Simulation summary

Formula & Symmetry & System & Method & Result & measured \\
\hline
SnSiO$_{4}$ & #88 & - & GGA-PBE & mass density 5.755 g/cm³; ⟨d$_{NN}$⟩ 1.742 Å; cell length a 4.710 Å; unit cell dimension c 10.97 Å; avg. NN distance at the Sn site (8 neighbors) 2.234 Å & - \\
ZrTiN2 & R-3m & - & GGA-PBEsol & mass density 6.562 g/cm³; ⟨d$_{NN}$⟩ 2.171 Å; cell length a 3.108 Å; unit cell dimension c 15.16 Å; shortest interatomic distance involving Ti 2.145 Å & - \\
ThCr2Si2-type LaCo$_{2}$Si$_{2}$ & - & - & GGA-PBE & mass density 6.447 g/cm³; ⟨d$_{NN}$⟩ 2.464 Å; cell length a 3.975 Å; unit cell dimension c 10.20 Å; avg. NN distance at the Co site (4 neighbors) 2.295 Å & a = 4.018, c = 10.08 Å (diffraction) \\
TaNbN$_{2}$ & #43 & - & GGA-PBEsol & mass density 11.78 g/cm³; ⟨d$_{NN}$⟩ 2.208 Å; cell length a 5.858 Å; length of lattice vector b 11.45 Å; unit cell dimension c 10.15 Å & - \\
BaZr$_{3}$O$_{6}$ & #123 & - & GGA-PBEsol & mass density 6.051 g/cm³; ⟨d$_{NN}$⟩ 2.199 Å; cell length a 4.122 Å; unit cell dimension c 8.186 Å; Zr-site bond distance averaged over the first neighbor shell 2.435 Å & - \\
GaS & #216 & - & PBE+D3(BJ) & mass density 3.416 g/cm³; ⟨d$_{NN}$⟩ 2.523 Å; cell length a 5.828 Å; shortest interatomic distance involving Ga 2.523 Å & GaS (P63/mmc): density = 3.86 g/cm³ (298 K) \\
KAl$_{2}$Ga & #216 & - & GGA-PBEsol & mass density 3.174 g/cm³; ⟨d$_{NN}$⟩ 3.024 Å; cell length a 6.984 Å; avg. NN distance at the Al site (8 neighbors) 3.024 Å & - \\
B2 RhAl & #221 & - & DFT-LDA & mass density 8.373 g/cm³; ⟨d$_{NN}$⟩ 2.558 Å; cell length a 2.953 Å; avg. NN distance at the Rh site (8 neighbors) 2.558 Å & density = 8.1 g/cm³ (X-ray), a = 2.98 Å (CsCl type) \\
IrFeCTe & #31 & - & GGA-PBEsol & mass density 10.92 g/cm³; ⟨d$_{NN}$⟩ 2.044 Å; cell length a 3.116 Å; length of lattice vector b 6.392 Å; unit cell dimension c 5.917 Å; avg. NN distance at the Ir site (3 neighbors) 1.990 Å & - \\
cubic Rb$_{2}$SiF$_{6}$ & - & uniaxial strain ∥ [001]: +1% & GGA-PBE & mass density 3.212 g/cm³; ⟨d$_{NN}$⟩ 2.021 Å; minimum distance from Rb to its nearest neighbors 3.080 Å; longest Rb–X distance (X = first-shell neighbor) 3.096 Å; mean strain normal to the load axis -0.296 % & unstrained Rb2SiF6 (Fm-3m): density = 3.33 g/cm³ \\
rock-salt CaS & Fm-3m & -0.75% biaxial strain in the (001) plane & GGA-PBE & mass density 2.609 g/cm³; ⟨d$_{NN}$⟩ 2.832 Å; minimum distance from Ca to its nearest neighbors 2.832 Å; longest Ca–X distance (X = first-shell neighbor) 2.862 Å; strain perpendicular to the (001) plane 0.289 % & unstrained CaS (oldhamite, cubic, Fm-3m): density = 2.59 g/cm³ \\
PbAs$_{2}$S$_{2}$Te$_{2}$ & #160 & - & rev-vdW-DF2 & mass density 6.434 g/cm³; ⟨d$_{NN}$⟩ 2.837 Å; cell length a 4.026 Å; unit cell dimension c 37.32 Å; As-site bond distance averaged over the first neighbor shell 2.767 Å & - \\
PbCdSSe & #123 & - & GGA-PBE & mass density 7.020 g/cm³; ⟨d$_{NN}$⟩ 2.891 Å; cell length a 4.197 Å; unit cell dimension c 5.782 Å; avg. NN distance at the Cd site (6 neighbors) 2.942 Å & - \\
Ti$_{2}$RuAl & #123 & - & GGA-PBEsol & mass density 6.284 g/cm³; ⟨d$_{NN}$⟩ 2.682 Å; cell length a 4.257 Å; unit cell dimension c 3.263 Å; avg. NN distance at the Ru site (12 neighbors) 2.791 Å & - \\
Hf$_{2}$ZrMoN$_{4}$ & #187 & P$\bar{6}$m2 configuration, 14% heteroatomic pairs & GGA-PBEsol & mass density 10.94 g/cm³; ⟨d$_{NN}$⟩ 2.238 Å; cell length a 3.040 Å; unit cell dimension c 22.76 Å & - \\
NaHP$_{2}$O$_{6}$ & #155 & - & GGA-PBEsol & mass density 4.133 g/cm³; ⟨d$_{NN}$⟩ 1.717 Å; cell length a 4.618 Å; unit cell dimension c 11.88 Å; avg. NN distance at the Na site (3 neighbors) 1.988 Å & - \\
Ni$_{4}$Al$_{3}$Pt & #229 & - & GGA-PBEsol & mass density 8.793 g/cm³; ⟨d$_{NN}$⟩ 2.502 Å; cell length a 5.778 Å; avg. NN distance at the Pt site (8 neighbors) 2.502 Å & - \\
Au$_{4}$OS & #215 & - & GGA-PBEsol & mass density 11.52 g/cm³ & - \\
Cs$_{2}$PbSnCl$_{6}$ & #123 & - & GGA-PBE & mass density 3.628 g/cm³; ⟨d$_{NN}$⟩ 3.061 Å; cell length a 5.691 Å; unit cell dimension c 11.37 Å; avg. NN distance at the Cl site (2 neighbors) 2.844 Å & - \\
Cd$_{4}$Mg$_{2}$S$_{3}$Se$_{3}$ & #156 & - & r²SCAN & mass density 4.383 g/cm³; ⟨d$_{NN}$⟩ 2.539 Å; cell length a 4.208 Å; unit cell dimension c 20.54 Å; avg. NN distance at the Mg site (4 neighbors) 2.533 Å & - \\
CuCo$_{2}$O$_{4}$ & #227 & - & GGA-PBE & mass density 6.080 g/cm³; ⟨d$_{NN}$⟩ 1.925 Å; cell length a 8.124 Å; avg. NN distance at the O site (4 neighbors) 1.930 Å & a = 8.04 Å (spinel) \\
GeSc$_{2}$Se$_{2}$Te$_{2}$ & #160 & - & rVV10 & mass density 5.021 g/cm³; ⟨d$_{NN}$⟩ 2.775 Å; cell length a 3.991 Å; unit cell dimension c 41.40 Å; avg. NN distance at the Sc site (6 neighbors) 2.818 Å & - \\
Hf$_{3}$ZrC$_{3}$P & #47 & - & r²SCAN & mass density 10.33 g/cm³; ⟨d$_{NN}$⟩ 2.344 Å; cell length a 3.365 Å; length of lattice vector b 4.842 Å; unit cell dimension c 6.845 Å; avg. NN distance at the P site (6 neighbors) 2.494 Å & - \\
4H-SiC & - & starting from the P63mc structure & GGA-PBE & mass density 3.175 g/cm³; ⟨d$_{NN}$⟩ 1.894 Å; cell length a 3.093 Å; unit cell dimension c 10.12 Å; shortest interatomic distance involving Si 1.892 Å & density = 3.21 g/cm³ (mixed 4H and 6H, ceramic, sintered with 1.5 wt% C added, about 0.6 wt% O in powder), a = 3.073, c = 10.05 Å (4H) \\